Simulation summary

We ran r²SCAN+rVV10 on a neutral Al-on-Cu antisite defect in Cu2Al5 [R-3m] (cell size N_atoms = 49) and found that its average DOS within approximately ±0.4 eV of the Fermi level is 0.330 states/eV per atom.

We ran HSEsol on RuRhTe4 [P21/c] and found that its average DOS within approximately ±0.4 eV of the Fermi level is 0.456 states/eV per atom.

We ran PET-OMat-S (machine-learned potential) on Ti4Nb3Pt2 [P-3m1] and found that its atomic volume is 16.4 Å3/atom.

When a substitutional Y impurity at the Ba site in BaRh3Ge2 [P6/mmm] (1 of 6 replaced) is calculated with PET-OMAD-S (machine-learned potential), the ΔE_sub is -0.85 eV.

We ran WC on a neutral Cd-on-Sn antisite (site 2 of 2) in PbCdSn2Se4 [P2/m] (32-atom cell, from the pure elements) (remark: doubtful: it includes the strain energy of another functional's geometry) and found that its ΔE_f is 0.02 eV.

When the (11-20) facet of TiSiC2 [P3m1] (8.1-Å-thick slab) is calculated with r2SCAN meta-GGA, the E_surf is 2.03 J m⁻².

When LaAgSb2 [P4/nmm] is calculated with r2SCAN meta-GGA, the lattice constant a is 4.405 Å and the c-axis lattice parameter is 11.06 Å. Experiment gives it a = 4.391, c = 10.848 Å (tetragonal ZrCuSi2-type, powder XRD).

When a neutral Ti vacancy in Ti2Si3 [P63/mmc] (40-atom cell) is calculated with r²SCAN+rVV10, the average DOS within approximately ±0.4 eV of the Fermi level is 0.489 states/eV per atom.

We ran r²SCAN+D3(BJ) on a neutral S vacancy (site 2 of 3) in TaMo3S6Se2 [P-6m2] (cell size N_atoms = 48) and found that its average DOS within approximately ±0.4 eV of the Fermi level is 0.245 states/eV per atom.

We ran r2SCAN meta-GGA on the (101) surface of BaCo2N2 [I4/mcm] (7.5 Å film) and found that its average nearest-neighbour interatomic distance is 1.983 Å, its vertical distance between the film's topmost and bottommost nuclei is 5.790 Å and its shortest nearest-neighbor distance is 1.665 Å.

When neutral H in an interstitial position in NbSi [P213] (cell size N_atoms = 32) is calculated with HSE06 hybrid DFT, the average DOS within approximately ±0.4 eV of the Fermi level is 0.304 states/eV per atom.

When Cs2PbZn2S4 [C2/m] is calculated with DFT (PBEsol), the theoretical E_gap is 1.51 eV.